First-principles data

PBEsol+DMFT gives Zn2VN3 [Cmc2_1] a largest long-lived d-shell local moment in the paramagnetic state of 0.014 μB and a max. d-shell μ_inst of 1.566 μB.
r²SCAN+rVV10 gives Pb6S2Se3Te [P2/m] an atomic volume of 28.8 Å3/atom.
PBEsol gives Al6P3AsSb2 [P3m1] (uniaxial strain ε = +1% along [0001]) a lowest ω_opt(Γ) (< 0 if imaginary) of 36.45 cm-1, an orientation-averaged phonon thermal conductivity at 300 K of 16.31 W/(m·K), a κL perpendicular to c at 300 K of 21.23 W/(m·K) and an isotopically pure lattice thermal conductivity κ_pure at 300 K, averaged over x, y and z of 16.38 W/(m·K).
TASK gives Sr2PbO4 [P21/m] (at 4 GPa) a theoretical minimum direct band gap of 2.766 eV. Experimentally, Sr2PbO4 (Pbam) has an optical gap of 1.75 eV (roughly, at room temperature, by diffuse reflectance, on a powder).
GFN1-xTB (tight binding) gives HfIn3N4 [Pm-3m] ((110) biaxial strain, ε = -0.8%) a lowest ω_opt(Γ) (< 0 if imaginary) of -199.9 cm-1.
WC predicts that Ti6Mn3TlIn2 [Cmmm] (remark: doubtful: it includes the strain energy of another functional's geometry) has a mixing enthalpy with respect to P4/mmm Ti2MnIn and P4/mmm Ti2MnTl of 1.221 meV atom⁻¹.
r²SCAN predicts that Na2InBiIBr5 [P1] has a formation energy from the elements of -1.26 eV atom⁻¹.
TASK predicts that WFe2Ni [P4/mmm] (at 7.5 GPa) has a magnetic moment per atom of 0.53 μ_B/atom.